Simulation summary

compound  space group  case  measured  theory  remark  result
Mg2Si  Fm-3m  temperature: 300  thermal conductivity 7.92 W/(m K) (300 K, measured total)  Boltzmann equation in PET-MAD, on a structure that the potential relaxed and DFT didn't  -  average κ_L at room temperature (MLIP, BTE) 11.71 W/(m·K); κ_ph at room temperature along the most thermally conductive direction, from the BTE using a machine learning potential (MLP) 11.71 W/(m·K); smallest eigenvalue of κ_lat (ML potential, phonon BTE, T = 300 K) 11.71 W/(m·K); κ_L anisotropy (max/min) at room temperature from the phonon BTE with an ML potential 1.00; average isotopically pure lattice thermal conductivity at room temperature (BTE, machine-learning potential) 12.63 W/(m·K); mode-averaged relative phonon linewidth ⟨Γ/ω⟩ (MLFF + BTE, 300 K) 1.80 %
ordered Hg₀.₂Cd₀.₈S  R3m  temperature: 300  -  Boltzmann equation in PET-MAD, on a structure that the potential relaxed and DFT didn't  -  average κ_L at room temperature (MLIP, BTE) 2.44 W/(m·K); κ_ph at room temperature along the most thermally conductive direction, from the BTE using a machine learning potential (MLP) 2.97 W/(m·K); smallest eigenvalue of κ_lat (ML potential, phonon BTE, T = 300 K) 1.39 W/(m·K); κ_L anisotropy (max/min) at room temperature from the phonon BTE with an ML potential 2.14; average isotopically pure lattice thermal conductivity at room temperature (BTE, machine-learning potential) 2.49 W/(m·K); mode-averaged relative phonon linewidth ⟨Γ/ω⟩ (MLFF + BTE, 300 K) 2.69 %
SrI4  P-1  temperature: 300  -  Boltzmann equation in PET-MAD, on a structure that the potential relaxed and DFT didn't  -  average κ_L at room temperature (MLIP, BTE) 0.432 W/(m·K); κ_ph at room temperature along the most thermally conductive direction, from the BTE using a machine learning potential (MLP) 0.63 W/(m·K); smallest eigenvalue of κ_lat (ML potential, phonon BTE, T = 300 K) 0.26 W/(m·K); κ_L anisotropy (max/min) at room temperature from the phonon BTE with an ML potential 2.47; average isotopically pure lattice thermal conductivity at room temperature (BTE, machine-learning potential) 0.43 W/(m·K); mode-averaged relative phonon linewidth ⟨Γ/ω⟩ (MLFF + BTE, 300 K) 4.78 %
Ca2Ni3O8  C2/m  temperature: 300  -  Boltzmann equation in PET-MAD, on a structure that the potential relaxed and DFT didn't  -  average κ_L at room temperature (MLIP, BTE) 15.12 W/(m·K); κ_ph at room temperature along the most thermally conductive direction, from the BTE using a machine learning potential (MLP) 17.73 W/(m·K); smallest eigenvalue of κ_lat (ML potential, phonon BTE, T = 300 K) 10.92 W/(m·K); κ_L anisotropy (max/min) at room temperature from the phonon BTE with an ML potential 1.62; average isotopically pure lattice thermal conductivity at room temperature (BTE, machine-learning potential) 15.39 W/(m·K); mode-averaged relative phonon linewidth ⟨Γ/ω⟩ (MLFF + BTE, 300 K) 0.80 %
FeSi-type RuGe  -  temperature: 300  -  Boltzmann equation in PET-MAD, on a structure that the potential relaxed and DFT didn't  -  average κ_L at room temperature (MLIP, BTE) 6.51 W/(m·K); κ_ph at room temperature along the most thermally conductive direction, from the BTE using a machine learning potential (MLP) 6.51 W/(m·K); smallest eigenvalue of κ_lat (ML potential, phonon BTE, T = 300 K) 6.51 W/(m·K); κ_L anisotropy (max/min) at room temperature from the phonon BTE with an ML potential 1.00; average isotopically pure lattice thermal conductivity at room temperature (BTE, machine-learning potential) 6.70 W/(m·K); mode-averaged relative phonon linewidth ⟨Γ/ω⟩ (MLFF + BTE, 300 K) 1.08 %
MgSiN₂  Pna2₁  temperature: 300  -  Boltzmann equation in PET-MAD, on a structure that the potential relaxed and DFT didn't  -  average κ_L at room temperature (MLIP, BTE) 50.10 W/(m·K); κ_ph at room temperature along the most thermally conductive direction, from the BTE using a machine learning potential (MLP) 51.47 W/(m·K); smallest eigenvalue of κ_lat (ML potential, phonon BTE, T = 300 K) 47.61 W/(m·K); κ_L anisotropy (max/min) at room temperature from the phonon BTE with an ML potential 1.08; average isotopically pure lattice thermal conductivity at room temperature (BTE, machine-learning potential) 52.28 W/(m·K); mode-averaged relative phonon linewidth ⟨Γ/ω⟩ (MLFF + BTE, 300 K) 0.45 %
Mg₂Al₃CrS₈  R-3m  temperature: 300  -  Boltzmann equation in PET-OMat, on a structure that the potential relaxed and DFT didn't  without scattering by spins  average κ_L at room temperature (MLIP, BTE) 10.32 W/(m·K); κ_ph at room temperature along the most thermally conductive direction, from the BTE using a machine learning potential (MLP) 12.44 W/(m·K); smallest eigenvalue of κ_lat (ML potential, phonon BTE, T = 300 K) 9.26 W/(m·K); κ_L anisotropy (max/min) at room temperature from the phonon BTE with an ML potential 1.34; average isotopically pure lattice thermal conductivity at room temperature (BTE, machine-learning potential) 10.42 W/(m·K); κ_lat (a axis, 300 K, MLIP-BTE) 9.26 W/(m·K)
ordered Mg₀.₂Hg₀.₈Te  I-4m2  temperature: 300  -  Boltzmann equation in PET-MAD, on a structure that the potential relaxed and DFT didn't  without scattering by electrons  average κ_L at room temperature (MLIP, BTE) 1.07 W/(m·K); κ_ph at room temperature along the most thermally conductive direction, from the BTE using a machine learning potential (MLP) 1.09 W/(m·K); smallest eigenvalue of κ_lat (ML potential, phonon BTE, T = 300 K) 1.02 W/(m·K); κ_L anisotropy (max/min) at room temperature from the phonon BTE with an ML potential 1.07; average isotopically pure lattice thermal conductivity at room temperature (BTE, machine-learning potential) 1.07 W/(m·K); κ_lat (a axis, 300 K, MLIP-BTE) 1.09 W/(m·K)
CuGeAsTe  Pca2₁  temperature: 300  -  Boltzmann equation in PET-MAD, on a structure that the potential relaxed and DFT didn't  without scattering by electrons  average κ_L at room temperature (MLIP, BTE) 6.28 W/(m·K); κ_ph at room temperature along the most thermally conductive direction, from the BTE using a machine learning potential (MLP) 6.88 W/(m·K); smallest eigenvalue of κ_lat (ML potential, phonon BTE, T = 300 K) 5.86 W/(m·K); κ_L anisotropy (max/min) at room temperature from the phonon BTE with an ML potential 1.17; average isotopically pure lattice thermal conductivity at room temperature (BTE, machine-learning potential) 6.39 W/(m·K); κ_lat (a axis, 300 K, MLIP-BTE) 6.08 W/(m·K)
ordered Cd₀.₇₅Zn₀.₂₅S  P-43m  temperature: 300  -  Boltzmann equation in PET-MAD, on a structure that the potential relaxed and DFT didn't  -  average κ_L at room temperature (MLIP, BTE) 10.27 W/(m·K); κ_ph at room temperature along the most thermally conductive direction, from the BTE using a machine learning potential (MLP) 10.27 W/(m·K); smallest eigenvalue of κ_lat (ML potential, phonon BTE, T = 300 K) 10.27 W/(m·K); κ_L anisotropy (max/min) at room temperature from the phonon BTE with an ML potential 1.00; average isotopically pure lattice thermal conductivity at room temperature (BTE, machine-learning potential) 10.77 W/(m·K); mode-averaged relative phonon linewidth ⟨Γ/ω⟩ (MLFF + BTE, 300 K) 0.87 %
MgTe  F-43m  temperature: 300  -  Boltzmann equation in PET-MAD, on a structure that the potential relaxed and DFT didn't  -  average κ_L at room temperature (MLIP, BTE) 16.90 W/(m·K); κ_ph at room temperature along the most thermally conductive direction, from the BTE using a machine learning potential (MLP) 16.90 W/(m·K); smallest eigenvalue of κ_lat (ML potential, phonon BTE, T = 300 K) 16.90 W/(m·K); κ_L anisotropy (max/min) at room temperature from the phonon BTE with an ML potential 1.00; average isotopically pure lattice thermal conductivity at room temperature (BTE, machine-learning potential) 17.71 W/(m·K); mode-averaged relative phonon linewidth ⟨Γ/ω⟩ (MLFF + BTE, 300 K) 0.90 %
KTaO₃  Pm-3m  temperature: 300  thermal conductivity 13.4 W/(m K) (300 K, 3-omega)  Boltzmann equation in PET-MAD, on a structure that the potential relaxed and DFT didn't  -  average κ_L at room temperature (MLIP, BTE) 5.47 W/(m·K); κ_ph at room temperature along the most thermally conductive direction, from the BTE using a machine learning potential (MLP) 5.47 W/(m·K); smallest eigenvalue of κ_lat (ML potential, phonon BTE, T = 300 K) 5.47 W/(m·K); κ_L anisotropy (max/min) at room temperature from the phonon BTE with an ML potential 1.00; average isotopically pure lattice thermal conductivity at room temperature (BTE, machine-learning potential) 5.48 W/(m·K); mode-averaged relative phonon linewidth ⟨Γ/ω⟩ (MLFF + BTE, 300 K) 6.42 %
CsCu₂NbSe₄  Ama2  temperature: 300  -  Boltzmann equation in PET-MAD, on a structure that the potential relaxed and DFT didn't  -  average κ_L at room temperature (MLIP, BTE) 0.55 W/(m·K); κ_ph at room temperature along the most thermally conductive direction, from the BTE using a machine learning potential (MLP) 0.96 W/(m·K); smallest eigenvalue of κ_lat (ML potential, phonon BTE, T = 300 K) 0.22 W/(m·K); κ_L anisotropy (max/min) at room temperature from the phonon BTE with an ML potential 4.31; average isotopically pure lattice thermal conductivity at room temperature (BTE, machine-learning potential) 0.56 W/(m·K); mode-averaged relative phonon linewidth ⟨Γ/ω⟩ (MLFF + BTE, 300 K) 3.13 %
In7Te10  R32  temperature: 300, grain: 50  -  Boltzmann equation in PET-OMat, on a structure that the potential relaxed and DFT didn't  -  average κ_L at room temperature (MLIP, BTE) 0.64 W/(m·K); κ_ph at room temperature along the most thermally conductive direction, from the BTE using a machine learning potential (MLP) 0.91 W/(m·K); smallest eigenvalue of κ_lat (ML potential, phonon BTE, T = 300 K) 0.50 W/(m·K); κ_L anisotropy (max/min) at room temperature from the phonon BTE with an ML potential 1.83; average isotopically pure lattice thermal conductivity at room temperature (BTE, machine-learning potential) 0.64 W/(m·K); mode-averaged relative phonon linewidth ⟨Γ/ω⟩ (MLFF + BTE, 300 K) 2.10 %
Cu₃V₂O₈  P-1  temperature: 300  -  Boltzmann equation in PET-MAD, on a structure that the potential relaxed and DFT didn't  -  average κ_L at room temperature (MLIP, BTE) 1.77 W/(m·K); κ_ph at room temperature along the most thermally conductive direction, from the BTE using a machine learning potential (MLP) 2.44 W/(m·K); smallest eigenvalue of κ_lat (ML potential, phonon BTE, T = 300 K) 1.08 W/(m·K); κ_L anisotropy (max/min) at room temperature from the phonon BTE with an ML potential 2.26; average isotopically pure lattice thermal conductivity at room temperature (BTE, machine-learning potential) 1.78 W/(m·K); mode-averaged relative phonon linewidth ⟨Γ/ω⟩ (MLFF + BTE, 300 K) 7.78 %
ordered Sr₀.₇₅Ca₀.₂₅O  Cmmm  temperature: 300, grain: 20  -  Boltzmann equation in PET-MAD, on a structure that the potential relaxed and DFT didn't  -  average κ_L at room temperature (MLIP, BTE) 6.55 W/(m·K); κ_ph at room temperature along the most thermally conductive direction, from the BTE using a machine learning potential (MLP) 6.72 W/(m·K); smallest eigenvalue of κ_lat (ML potential, phonon BTE, T = 300 K) 6.38 W/(m·K); κ_L anisotropy (max/min) at room temperature from the phonon BTE with an ML potential 1.05; average isotopically pure lattice thermal conductivity at room temperature (BTE, machine-learning potential) 6.57 W/(m·K); mode-averaged relative phonon linewidth ⟨Γ/ω⟩ (MLFF + BTE, 300 K) 3.30 %